Computed values

We ran PBE on SnGeC14 (P-4m2, #115) and found that its cell length a is 5.577 Å, its c lattice constant is 3.948 Å, its calculated density is 4.862 g/cc, its nearest-neighbor distance averaged over all atoms is 1.672 Å, its minimum first-shell coordination distance d_min of Sn is 1.947 Å and its longest Sn–X distance (X = first-shell neighbor) is 1.947 Å.

When FeIrMn2 (Fm-3m) is calculated with PBE, the cell length a is 5.884 Å, the calculated density is 11.67 g/cc, the nearest-neighbor distance averaged over all atoms is 2.548 Å, the minimum first-shell coordination distance d_min of Mn is 2.548 Å and the longest Mn–X distance (X = first-shell neighbor) is 2.548 Å.

When HfW3C2 (P63/mmc, #194) is calculated with PBEsol, the cell length a is 3.038 Å, the c lattice constant is 19.77 Å, the calculated density is 15.84 g/cc and the nearest-neighbor distance averaged over all atoms is 2.274 Å.

We ran r²SCAN on Hf3Zr2TiN6 (C2/m) and found that its cell length a is 10.06 Å, its b lattice parameter is 4.495 Å, its c lattice constant is 6.395 Å, its calculated density is 10.28 g/cc, its nearest-neighbor distance averaged over all atoms is 2.218 Å and its cell angle beta (conventional cell) is 108.4 °.

We ran PBEsol on InGaB2N4 (I-4, #82) (P = 10 GPa) and found that its cell length a is 4.266 Å, its c lattice constant is 7.534 Å, its calculated density is 6.350 g/cc, its nearest-neighbor distance averaged over all atoms is 1.690 Å and its average distance from the B site to its 4 nearest neighbors is 1.586 Å.

We ran PBE on TaNbO5 (Pm, #6) (biaxially strained by -1.2% in the (010) plane) and found that its cell length a is 3.820 Å, its b lattice parameter is 3.889 Å, its c lattice constant is 6.759 Å, its calculated density is 6.085 g/cc, its nearest-neighbor distance averaged over all atoms is 1.926 Å and its minimum first-shell coordination distance d_min of Ta is 1.921 Å.

When RhIr3O8 (Cmmm, #65) (biaxially strained by +2% in the (001) plane) is calculated with LDA, the cell length a is 6.409 Å, the b lattice parameter is 6.426 Å, the c lattice constant is 6.175 Å, the calculated density is 10.55 g/cc, the nearest-neighbor distance averaged over all atoms is 1.965 Å and the minimum first-shell coordination distance d_min of O is 1.959 Å.

When SmCr2GeC (Cmcm) is calculated with PBE, the cell length a is 3.773 Å, the b lattice parameter is 10.63 Å and the c lattice constant is 7.441 Å.

When Sc2InAl2N5 (I4/mmm, #139) (uniaxially strained by +2% along [001]) is calculated with PBEsol, the cell length a is 3.099 Å, the c lattice constant is 22.11 Å, the calculated density is 5.142 g/cc, the nearest-neighbor distance averaged over all atoms is 2.052 Å, the minimum first-shell coordination distance d_min of Al is 1.941 Å and the longest Al–X distance (X = first-shell neighbor) is 2.192 Å.

When TiTa5Ru6 (P2/m) (at 12 GPa) is calculated with r²SCAN, the cell length a is 5.342 Å, the b lattice parameter is 4.299 Å, the c lattice constant is 7.838 Å, the calculated density is 14.46 g/cc, the nearest-neighbor distance averaged over all atoms is 2.607 Å and the minimum first-shell coordination distance d_min of Ta is 2.592 Å.

We ran PBEsol on InGaNAs (P3m1, #156) (biaxially strained by +2.4% in the (0001) plane) and found that its cell length a is 3.692 Å, its c lattice constant is 6.490 Å, its calculated density is 5.926 g/cc, its nearest-neighbor distance averaged over all atoms is 2.249 Å, its minimum first-shell coordination distance d_min of In is 2.159 Å and its longest In–X distance (X = first-shell neighbor) is 2.159 Å.

We ran r²SCAN on Ga3Te2S (P-3m1) (P-3m1 order with 33% unlike pairs) and found that its cell length a is 4.019 Å, its c lattice constant is 9.734 Å, its calculated density is 6.054 g/cc and its nearest-neighbor distance averaged over all atoms is 2.788 Å.

We ran PBEsol on Zn2STe (P3m1, #156) and found that its cell length a is 4.047 Å, its c lattice constant is 13.24 Å, its calculated density is 5.138 g/cc and its nearest-neighbor distance averaged over all atoms is 2.422 Å.

When tetradymite-type Sb2SeTe2 (R-3m) is calculated with PBE+D3(BJ), the cell length a is 4.188 Å, the c lattice constant is 29.30 Å, the calculated density is 6.465 g/cc, the nearest-neighbor distance averaged over all atoms is 2.987 Å, the minimum first-shell coordination distance d_min of Te is 2.985 Å and the longest Te–X distance (X = first-shell neighbor) is 2.985 Å. Experiment gives it a = 4.178, c = 29.896 Å (rhombohedral tetradymite, 300 K, hexagonal setting, powder XRD).

When Mg2STe (P3m1) (-1% biaxial strain in the (11-20) plane) is calculated with PBEsol, the cell length a is 4.257 Å, the c lattice constant is 6.866 Å, the calculated density is 3.176 g/cc, the nearest-neighbor distance averaged over all atoms is 2.523 Å, the minimum first-shell coordination distance d_min of Te is 2.706 Å and the longest Te–X distance (X = first-shell neighbor) is 2.787 Å.

We ran r²SCAN on AuCuSn2 (Pnnm, #58) (uniaxially strained by -2% along [010]) and found that its cell length a is 5.289 Å, its b lattice parameter is 7.143 Å, its c lattice constant is 4.395 Å, its calculated density is 9.961 g/cc, its nearest-neighbor distance averaged over all atoms is 2.692 Å and its minimum first-shell coordination distance d_min of Cu is 2.644 Å.

When KNaH2Te2 (Pm, #6) is calculated with PBE, the cell length a is 4.668 Å, the b lattice parameter is 5.420 Å, the c lattice constant is 7.023 Å, the calculated density is 3.043 g/cc, the nearest-neighbor distance averaged over all atoms is 2.159 Å and the cell angle beta (conventional cell) is 101.3 °.

When quartz-type BeF2 (P3121, #152) is calculated with PBE, the cell length a is 4.864 Å, the c lattice constant is 5.322 Å, the calculated density is 2.148 g/cc, the nearest-neighbor distance averaged over all atoms is 1.564 Å, the minimum first-shell coordination distance d_min of F is 1.564 Å and the longest F–X distance (X = first-shell neighbor) is 1.566 Å. Experiment gives it a = 4.739, c = 5.188 Å (single crystal, 100 K, single-crystal X-ray diffraction). Experiment gives BeF2 (amorphous) a density of 1.986 g/cm³ (298 K).

We ran PBEsol on Lu6ZnInC2 (P4/mmm) and found that its cell length a is 4.699 Å, its c lattice constant is 9.424 Å, its calculated density is 10.01 g/cc and its nearest-neighbor distance averaged over all atoms is 2.545 Å.

When InGaO3 (R3c) is calculated with r²SCAN, the cell length a is 5.265 Å, the c lattice constant is 13.82 Å, the calculated density is 6.982 g/cc, the nearest-neighbor distance averaged over all atoms is 1.980 Å, the minimum first-shell coordination distance d_min of In is 2.117 Å and the longest In–X distance (X = first-shell neighbor) is 2.255 Å.

We ran PBE on AgAl5S8 (F-43m) and found that its cell length a is 10.19 Å, its calculated density is 3.135 g/cc, its nearest-neighbor distance averaged over all atoms is 2.362 Å, its minimum first-shell coordination distance d_min of Al is 2.357 Å and its longest Al–X distance (X = first-shell neighbor) is 2.539 Å. Experimentally, Ag0.5Al2.5S4 (alloy, spinel, Fd-3m) has a density of 3.26 g/cm³ (X-ray density).

We ran PBE on AuTe2Cl (Cmcm, #63) (P = 1.5 GPa) and found that its cell length a is 4.088 Å, its b lattice parameter is 12.13 Å, its c lattice constant is 8.699 Å, its calculated density is 7.505 g/cc and its nearest-neighbor distance averaged over all atoms is 2.801 Å. Measurements on AuTe2Cl (Cmcm) find a = 4.02, b = 11.867, c = 8.773 Å (diffraction, on the paper's own axes).

When LaYCo4P4 (C2/m, #12) (ferromagnetic) is calculated with PBE, the cell length a is 10.40 Å, the b lattice parameter is 3.893 Å, the c lattice constant is 7.789 Å, the calculated density is 6.669 g/cc, the nearest-neighbor distance averaged over all atoms is 2.389 Å and the cell angle beta (conventional cell) is 112.0 °.

We ran PBEsol on Pb2SiGe3 (Cm, #8) (uniaxially strained by +3.6% along [001]) and found that its cell length a is 14.17 Å, its b lattice parameter is 4.210 Å, its c lattice constant is 6.297 Å, its calculated density is 6.512 g/cc, its nearest-neighbor distance averaged over all atoms is 2.534 Å and its minimum first-shell coordination distance d_min of Ge is 2.418 Å.

When Ba3HfTi2O9 (Pmm2, #25) (biaxially strained by +1.6% in the (001) plane) is calculated with r²SCAN, the cell length a is 4.126 Å, the b lattice parameter is 12.27 Å, the c lattice constant is 4.080 Å, the calculated density is 6.676 g/cc, the nearest-neighbor distance averaged over all atoms is 2.136 Å and the minimum first-shell coordination distance d_min of Hf is 2.032 Å.

When Li2ZrMoO4 (P-6m2, #187) (biaxially strained by -1.5% in the (0001) plane) is calculated with PBEsol, the cell length a is 2.889 Å, the c lattice constant is 10.59 Å, the calculated density is 5.750 g/cc, the nearest-neighbor distance averaged over all atoms is 2.050 Å, the minimum first-shell coordination distance d_min of Zr is 2.189 Å and the longest Zr–X distance (X = first-shell neighbor) is 2.189 Å.

When AlGa3N2Sb2 (Cm) (at 1.5 GPa) is calculated with PBEsol, the cell length a is 11.83 Å, the b lattice parameter is 3.073 Å, the c lattice constant is 8.782 Å, the calculated density is 6.089 g/cc, the nearest-neighbor distance averaged over all atoms is 2.136 Å and the minimum first-shell coordination distance d_min of Al is 1.925 Å.

When Zr2Rh4AlSb (R-3m) (-2% biaxial strain in the (0001) plane) is calculated with r²SCAN, the cell length a is 4.396 Å, the c lattice constant is 23.36 Å, the calculated density is 9.467 g/cc, the nearest-neighbor distance averaged over all atoms is 2.652 Å, the minimum first-shell coordination distance d_min of Sb is 2.853 Å and the longest Sb–X distance (X = first-shell neighbor) is 3.232 Å.

When WCrP2Cl2 (P-6m2, #187) (P = 1.5 GPa) is calculated with rev-vdW-DF2, the cell length a is 2.950 Å, the c lattice constant is 12.65 Å, the calculated density is 6.421 g/cc, the nearest-neighbor distance averaged over all atoms is 2.436 Å, the minimum first-shell coordination distance d_min of Cl is 2.521 Å and the longest Cl–X distance (X = first-shell neighbor) is 2.521 Å.

We ran PBEsol on Ga7AlP8 (P-4m2) (+1.2% biaxial strain in the (001) plane) and found that its cell length a is 3.896 Å, its c lattice constant is 21.52 Å, its calculated density is 3.878 g/cc, its nearest-neighbor distance averaged over all atoms is 2.367 Å, its minimum first-shell coordination distance d_min of Ga is 2.366 Å and its longest Ga–X distance (X = first-shell neighbor) is 2.370 Å.

When Mg3ScAg4 (Im-3m) is calculated with PBE, the cell length a is 6.740 Å, the calculated density is 5.959 g/cc and the nearest-neighbor distance averaged over all atoms is 2.918 Å.

When In2Al3As2Sb3 (Cm, #8) is calculated with PBEsol, the cell length a is 14.25 Å, the b lattice parameter is 4.321 Å, the c lattice constant is 10.61 Å, the calculated density is 4.822 g/cc, the nearest-neighbor distance averaged over all atoms is 2.590 Å and the cell angle beta (conventional cell) is 119.5 °.